First-principles data

Compound; Symmetry; Case; Method; Result; experimental value
NbReS₄; Pmma, no. 51; -; HSE06+D3; calculated band gap 0.83 eV; NbReS4 (alloy, P-6m2): optical gap 1.03 eV (1 layer, FTIR absorption onset)
Rb₃AsTe₃; C2/c, no. 15; temperature: 300; r²SCAN+rVV10; phonon thermal conductivity along the c axis at 300 K from r2SCAN Boltzmann transport calculations 0.33 W m⁻¹ K⁻¹; -